| crystal | space group | system | experiment | functional | remark | result |
|---|---|---|---|---|---|---|
| B2HfZr | #123 | - | - | GGA-PBE | - | mean atomic volume 14.4 A^3/atom |
| diniobium pentoxide | #139 | - | Nb2O5 (C2/c): volume 11.91 Å³/atom (diffraction) | SevenNet-l3i5 (machine-learned potential) | - | mean atomic volume 19.7 A^3/atom |
| cubic BaZrO3 | Pm-3m | started as Amm2 | smallest direct gap 4.89 eV (cubic perovskite, UV-visible transmittance) | GGA-PBEsol | - | calculated direct gap E_g,dir 3.357 eV |
| Al4AsGaP4 | #160 | - | - | r2SCAN+D4 | - | static k value 10.0 |
| C2TaW | #123 | +2.4% biaxial strain in the (001) plane | - | SevenNet-l3i5 (machine-learned potential) | - | lowest zone-center optical phonon frequency (negative if imaginary) -172.0 cm-1 |
| LiBiO2 | R-3m | - | - | MACE-MPA-0 (machine-learned potential) | - | E_f -1.47 eV atom⁻¹ |
| c-hafnium(IV) oxide | - | - | HfO2 (phase not stated): smallest direct gap 5.9 eV | HSE | - | calculated direct gap E_g,dir 5.431 eV |
| AsIn2P | #115 | - | - | HSE | - | calculated direct gap E_g,dir 0.436 eV |
| ScAsO4 | I41/a | - | - | GGA-PBEsol | - | calculated energy gap 3.36 eV |
| O6Pb2SnTi | #123 | at 2 GPa | - | GGA-PBEsol | - | mean atomic volume 12.7 A^3/atom |
| HfO8SiTiZr | #3 | +2% biaxial strain in the (100) plane | - | GGA-PBEsol | - | elastic strain energy 6.341 meV atom⁻¹; average in-plane stress (tensile positive) 4.430 GPa |
| Si6TaTiW | #3 | - | - | GGA-PBEsol | - | near-Fermi-level density of states (DOS, window half-width ≈ 0.2 eV) 0.345 states/eV per atom |
| lanthanum lutetium oxide | #156 | -0.75% biaxial strain in the (0001) plane | - | MACE-MPA-0 (machine-learned potential) | - | mean atomic volume 14.6 A^3/atom |
| Hg2PCl | P3m1 | on the lattice of Cd2PCl | - | HSE | - | calculated energy gap 0.00 eV |
| CuIrNiRu | #25 | -1.5% uniaxial strain along [100] | - | GGA-PBE | - | mean atomic volume 12.8 A^3/atom |
| BaO6SrZr2 | #123 | - | - | GGA-PBEsol | - | energy relative to the ordered Amm2 structure 2.315 meV atom⁻¹ |
| PbSnNF | Amm2 | - | - | rev-vdW-DF2 | - | theoretical density 7.749 g/cc; average nearest-neighbor distance ⟨d_NN⟩ 2.311 Å; lattice parameter a 3.597 Å; unit cell dimension b 3.555 Å; unit-cell edge length c 12.03 Å; mean N-site bond distance (CN = 5) 2.516 Å |
| Ac4CuGe2Hg | #166 | - | - | GGA-PBEsol | - | near-Fermi-level density of states (DOS, window half-width ≈ 0.2 eV) 0.903 states/eV per atom |
| CN4Nb5 | #187 | at 6 GPa | - | GGA-PBEsol | - | lattice parameter a 2.933 Å; unit-cell edge length c 14.18 Å; theoretical density 8.372 g/cc; average nearest-neighbor distance ⟨d_NN⟩ 2.197 Å; shortest N–neighbor distance in the first coordination shell 2.186 Å; distance from nitrogen to the furthest atom in its first coordination sphere 2.238 Å |
| antimony arsenide | #160 | - | SbAs (R-3m): volume 25.35 Å³/atom (diffraction) | LDA | - | mean atomic volume 24.7 A^3/atom |
| tetragonal barium metatitanate | - | +1.5% biaxial strain in the (001) plane | - | rigid-ion Morse (force field) | doubtful | elastic strain energy 3.565 meV atom⁻¹; average in-plane stress (tensile positive) 2.920 GPa |
| CdZn2O3 | P63mc | +0.8% uniaxial strain along [0001] | - | PET-OMAD-S (machine-learned potential) | - | lowest zone-center optical phonon frequency (negative if imaginary) 29.74 cm-1 |
| Al4CuRu | #123 | - | - | GGA-PBEsol | - | lowest zone-center optical phonon frequency (negative if imaginary) 110.7 cm-1 |
| Al2BaIn2 | #44 | +2.4% biaxial strain in the (001) plane | - | GGA-PBEsol | - | lattice parameter a 4.837 Å; unit cell dimension b 4.850 Å; unit-cell edge length c 11.31 Å; theoretical density 5.268 g/cc; average nearest-neighbor distance ⟨d_NN⟩ 2.927 Å; shortest Al–neighbor distance in the first coordination shell 2.704 Å |